At the DFT (PBEsol) level, Cs2NaLi3F6 [C2] (remark: doubtful: the cell and its end members may not have kept one structure) shows an energy of mixing from CsNa2F3 and CsLi2F3 in the Immm structure of 6.745 meV/atom.
According to r2SCAN meta-GGA, La<sub>2</sub>MgPt<sub>2</sub> [C2/m, monoclinic] has a volume of 23.9 Å³/atom.
At the r2SCAN meta-GGA level, BiCaO<sub>3</sub> [R3, rhombohedral] (at a pressure of 5 GPa) shows a calculated smallest direct gap of 2.593 eV.
According to SevenNet-0 (machine-learned potential), Au<sub>2</sub>GeHgTe<sub>4</sub> [I-42m, tetragonal] has a volume of 32.9 Å³/atom.
According to DFT (PBEsol), MoSi<sub>4</sub>Ti<sub>2</sub>Zr [Pm, monoclinic] has a formation energy of -0.73 eV/atom.
According to r²SCAN+D3(BJ), ramsdellite titanium(IV) oxide (+2.4% (100) biaxial strain, out-of-plane dimension fixed) has a mean electronic relative permittivity of 5.666 and a long-wavelength refractive index (mean over directions) of 2.380. Measurements on unstrained TiO2 (anatase, I41/amd) find a refractive index of 2.554 (at 589 nm). Measurements on unstrained TiO2 (rutile, P42/mnm) find an electronic permittivity of 7 (single crystal, direction not clearly stated).
According to DFT (PBEsol), In<sub>4</sub>LuS<sub>8</sub>Sc [C2/m, monoclinic] ((010) in-plane biaxial strain of -2%) has a lowest optical phonon at the zone centre (negative if imaginary) of 48.63 cm⁻¹.
At the HSE12s level, W5Fe [P4/mmm] shows a calculated band gap of 0.00 eV.
At the PET-MAD-S 1.6 (machine-learned potential) level, Al<sub>4</sub>GaTi<sub>5</sub> [P4/mmm, tetragonal] shows a formation energy of -0.48 eV/atom.
According to r²SCAN-L, Ni<sub>2</sub>Sc<sub>3</sub>Zn [P4/mmm, tetragonal] ((100) in-plane biaxial strain of +2.4%) has a density of states within about 0.2 eV of the Fermi level of 0.726 states/eV per atom, an energy relative to the unstrained cell of 8.081 meV/atom and a mean in-plane stress, positive in tension of 3.531 GPa.
At the DFT (PBEsol) level, Pb<sub>3</sub>SeSn<sub>2</sub>Te<sub>4</sub> [I4mm, tetragonal] (uniaxial strain ε = -1.2% along [100]) (remark: without LO-TO splitting) shows a highest zone-center phonon frequency of 119 cm-1.
According to HISS, pyrite-type platinum diantimonide has a volume of 22.3 Å³/atom. Measurements on PtSb2 (Pa-3) find a volume of 22.28 Å³/atom (diffraction).